Al₂V₂O₇ (aluminum vanadium oxide) in #15, (001) slab, 14.5 Å film
functional: DFT (PBEsol)
maximum site-projected spin moment: 1.000 Bohr magnetons

Na₂Li₂IrO₄ (sodium lithium iridium oxide) in #12, (001) slab, 6.0 Å film
functional: hybrid DFT (HSE06)
maximum site-projected spin moment: 0.591 Bohr magnetons

ZrTiSnS₆ (zirconium titanium tin sulfide), bromine-on-sulfur substitution (site 1 of 2) in a sheet, 1 in 24
functional: DFT (r2SCAN)
maximum site-projected spin moment: 0.144 Bohr magnetons

Rb2HfF6 in P-3m1, Ca substituting for Rb, 1 in 6
functional: DFT (PBEsol)
maximum site-projected spin moment: 0.169 Bohr magnetons

CaWO₄ (calcium tungsten oxide) in #141, fluorine-on-oxygen substitution, 1 in 24
functional: DFT (PBEsol)
remark: doubtful: two programs disagree under PBEsol
maximum site-projected spin moment: 0.275 Bohr magnetons

Cs₂TlRuF₆ (cesium thallium ruthenium fluoride) in #225, (110) slab, 13.0 Å film
functional: hybrid DFT (HSE06)
maximum site-projected spin moment: 0.743 Bohr magnetons

HfZrTaS₆ (hafnium zirconium tantalum sulfide) in #156, chromium-on-tantalum substitution, 1 in 4
functional: HSE03
maximum site-projected spin moment: 2.999 Bohr magnetons

LiFeW₂O₈ (lithium iron tungsten oxide) in #15
functional: DFT (PBEsol)
remark: not the ground state
maximum site-projected spin moment: 3.833 Bohr magnetons
experiment: ordered moment = 4.2 μB (for Fe, give or take 0.1, the amplitude of a nearly circular cycloid, at 5 K, by neutron diffraction, on a powder)